tantalum vanadium carbide Ta2VC3 (Immm), (001) surface, 4.6 Å film by DFT (LDA) → D(E) averaged from about 0.2 eV below to about 0.2 eV above EF 0.708 states/eV per atom
1T-HfSe2, two-dimensional crystal, 5 layers by HSE06@PBE → computed bandgap energy 1.13 eV; vs experimental value: bulk HfSe2 (P-3m1): band gap = 1.1 eV
low quartz (SiO2), substitutional N impurity at the O site, 1 in 18 by DFT (PBEsol) → lattice constant a 4.987 angstrom, c-axis lattice parameter 5.459 angstrom, mean distance between the dopant and its 2 nearest neighbours 1.707 angstrom, atomic volume change ΔΩ/Ω0 0.648 %
tantalum silicide Ta2Si (I4/mcm), (101) surface, 7.9 Å film by DFT (PBE) → D(E) averaged from about 0.2 eV below to about 0.2 eV above EF 0.835 states/eV per atom
Mg2Zn4S3Te3 (Cm), (010) surface, 18.5 Å film by DFT (PBEsol) → computed bandgap energy 1.35 eV
Ga5Al2PAs6 (Cm), substitutional Zn impurity at the Al site (site 2 of 2), 1 in 6 by DFT (PBE) (remark: doubtful) → substitution energy E_sub 1.03 eV
CaBiS2F (P4/nmm), two-dimensional crystal, 2 layers by HSE03 → computed bandgap energy 0.80 eV
Si2CGe (R3m), Ga substituting for Si (3-fold site), 1 in 14 by DFT (PBEsol) → lattice constant a 3.419 angstrom, c-axis lattice parameter 17.88 angstrom, mean distance between the dopant and its 3 nearest neighbours 2.182 angstrom, atomic volume change ΔΩ/Ω0 2.888 %